{"formula": "Mg4CdS5", "sg": "I-4m2", "xc": "HSE", "electronic dielectric constant": 3.99, "n": 2.00, "birefringence δ": 0.005, "sub-gap reflectivity R": 0.111, "electronic polarisability [Å³ per formula unit]": 27.7}
{"formula": "AgAlTeS", "sg": "Cc", "xc": "HSE", "electronic dielectric constant": 6.23, "n": 2.50, "birefringence δ": 0.085, "sub-gap reflectivity R": 0.183, "electronic polarisability [Å³ per formula unit]": 15.3}
{"formula": "SrZrO3 (strontium zirconium trioxide)", "sg": "Cmcm", "xc": "HSE", "electronic dielectric constant": 4.01, "n": 2.00, "birefringence δ": 0.015, "sub-gap reflectivity R": 0.112, "electronic polarisability [Å³ per formula unit]": 8.33}
{"formula": "La4VOSe6", "sg": "P63mc", "xc": "r2SCAN and PBEsol+U", "electronic dielectric constant": 8.69, "ionic dielectric constant ε_ion": 12.9, "n": 2.95, "birefringence δ": 0.040, "sub-gap reflectivity R": 0.244, "electronic polarisability [Å³ per formula unit]": 50.4}
{"formula": "Ca(NH3)(H5BN)2", "sg": "P21/c", "xc": "r2SCAN and r2SCAN+rVV10", "electronic dielectric constant": 2.63, "ionic dielectric constant ε_ion": 2.96, "n": 1.62, "birefringence δ": 0.021, "sub-gap reflectivity R": 0.056, "electronic polarisability [Å³ per formula unit]": 13.1}
{"formula": "Tl3AsS3", "sg": "R3m", "xc": "r2SCAN and r2SCAN+rVV10", "electronic dielectric constant": 8.96, "ionic dielectric constant ε_ion": 13.4, "n": 2.99, "birefringence δ": 0.206, "sub-gap reflectivity R": 0.249, "electronic polarisability [Å³ per formula unit]": 32.0}
{"formula": "MnSiF6 (manganese fluosilicate)", "sg": "R-3", "xc": "HSE", "electronic dielectric constant": 2.01, "n": 1.42, "birefringence δ": 0.006, "sub-gap reflectivity R": 0.030, "electronic polarisability [Å³ per formula unit]": 5.73}
{"formula": "monoclinic ferric niobate", "sg": "P2/c", "xc": "HSE", "electronic dielectric constant": 5.56, "n": 2.36, "birefringence δ": 0.146, "sub-gap reflectivity R": 0.164, "electronic polarisability [Å³ per formula unit]": 9.45}
{"formula": "Sr3SmRhO6", "sg": "R-3c", "xc": "HSE", "electronic dielectric constant": 4.17, "n": 2.04, "birefringence δ": 0.178, "sub-gap reflectivity R": 0.117, "electronic polarisability [Å³ per formula unit]": 19.5}
{"formula": "Sr2B2S5", "sg": "P1", "xc": "r2SCAN and r2SCAN+rVV10", "electronic dielectric constant": 3.94, "ionic dielectric constant ε_ion": 3.33, "n": 1.98, "birefringence δ": 0.323, "sub-gap reflectivity R": 0.109, "electronic polarisability [Å³ per formula unit]": 26.3}
{"formula": "LiCdPO4", "sg": "Pna21", "xc": "HSE", "electronic dielectric constant": 2.80, "n": 1.67, "birefringence δ": 0.027, "sub-gap reflectivity R": 0.063, "electronic polarisability [Å³ per formula unit]": 7.26}
{"formula": "MnSc2TiO6", "sg": "R3", "xc": "r2SCAN+U and HSE06", "electronic dielectric constant": 4.53, "ionic dielectric constant ε_ion": 16.3, "n": 2.13, "birefringence δ": 0.062, "sub-gap reflectivity R": 0.130, "electronic polarisability [Å³ per formula unit]": 14.6}
{"formula": "rutile FeF2", "sg": "P42/mnm", "xc": "HSE", "electronic dielectric constant": 2.39, "n": 1.55, "birefringence δ": 0.006, "sub-gap reflectivity R": 0.046, "electronic polarisability [Å³ per formula unit]": 2.78, "lab value": "refractive index = 1.524 (at 589 nm, greatest principal value)"}
{"formula": "CuNiF5", "sg": "P-1", "xc": "PBEsol+U", "electronic dielectric constant": 6.25, "ionic dielectric constant ε_ion": 2.41, "n": 2.50, "birefringence δ": 1.091, "sub-gap reflectivity R": 0.184, "electronic polarisability [Å³ per formula unit]": 13.4}
{"formula": "beta-Ga2O3", "sg": "C2/m", "xc": "r²SCAN", "electronic dielectric constant": 3.77, "ionic dielectric constant ε_ion": 7.17, "n": 1.94, "birefringence δ": 0.032, "sub-gap reflectivity R": 0.103, "electronic polarisability [Å³ per formula unit]": 6.02, "lab value": "electronic permittivity = 3.72 (square of refractive index), refractive index = 1.92 (at 589 nm)"}
{"formula": "WMoTeSe3", "sg": "P-6m2", "xc": "HSE", "electronic dielectric constant": 12.8, "n": 3.58, "birefringence δ": 1.412, "sub-gap reflectivity R": 0.318, "electronic polarisability [Å³ per formula unit]": 24.9}
{"formula": "Ag2HgSiTe2Se2", "sg": "C2", "xc": "r2SCAN and r2SCAN+rVV10", "electronic dielectric constant": 9.89, "ionic dielectric constant ε_ion": 6.10, "n": 3.14, "birefringence δ": 0.085, "sub-gap reflectivity R": 0.268, "electronic polarisability [Å³ per formula unit]": 39.4}
{"formula": "Rh2O3 (dirhodium trioxide)", "sg": "Pbcn", "xc": "r²SCAN", "electronic dielectric constant": 14.8, "ionic dielectric constant ε_ion": 2.06, "n": 3.85, "birefringence δ": 0.416, "sub-gap reflectivity R": 0.345, "electronic polarisability [Å³ per formula unit]": 9.95}
{"formula": "3C-SiC", "sg": "F-43m", "xc": "r²SCAN", "electronic dielectric constant": 6.52, "ionic dielectric constant ε_ion": 3.28, "n": 2.55, "birefringence δ": 0.000, "sub-gap reflectivity R": 0.191, "electronic polarisability [Å³ per formula unit]": 3.20, "lab value": "electronic permittivity = 6.52 (3C, 300 K), refractive index = 2.647 (β, at 589 nm); SiC (6-layer polytype, P63mc): size of the birefringence = 0.043 (at 589 nm, Thibault's sodium-light value)"}
{"formula": "RbFe2Te3", "sg": "Cmcm", "xc": "HSE", "electronic dielectric constant": 8.02, "n": 2.83, "birefringence δ": 0.606, "sub-gap reflectivity R": 0.229, "electronic polarisability [Å³ per formula unit]": 31.5}
{"formula": "Ca2Pt3O8", "sg": "R-3m", "xc": "r²SCAN", "electronic dielectric constant": 5.20, "ionic dielectric constant ε_ion": 3.60, "n": 2.28, "birefringence δ": 0.521, "sub-gap reflectivity R": 0.152, "electronic polarisability [Å³ per formula unit]": 23.9}
{"formula": "ErO(OH)", "sg": "P21/m", "xc": "r²SCAN", "electronic dielectric constant": 3.49, "n": 1.87, "birefringence δ": 0.066, "sub-gap reflectivity R": 0.092, "electronic polarisability [Å³ per formula unit]": 4.58, "maximum polar-mode LO frequency ω_LO [cm^-1]": 3816}
{"formula": "CaZn(SO4)2", "sg": "C2/m", "xc": "HSE", "electronic dielectric constant": 2.58, "n": 1.61, "birefringence δ": 0.015, "sub-gap reflectivity R": 0.054, "electronic polarisability [Å³ per formula unit]": 12.2}
{"formula": "orthorhombic Bi2Se3", "sg": "Pnma", "xc": "r2SCAN and r2SCAN+rVV10", "electronic dielectric constant": 15.1, "ionic dielectric constant ε_ion": 52.2, "n": 3.89, "birefringence δ": 0.754, "sub-gap reflectivity R": 0.349, "electronic polarisability [Å³ per formula unit]": 28.0, "lab value": "Bi2Se3 (phase not stated): electronic permittivity = 29 (in the basal plane, 15 K, infrared reflectance)"}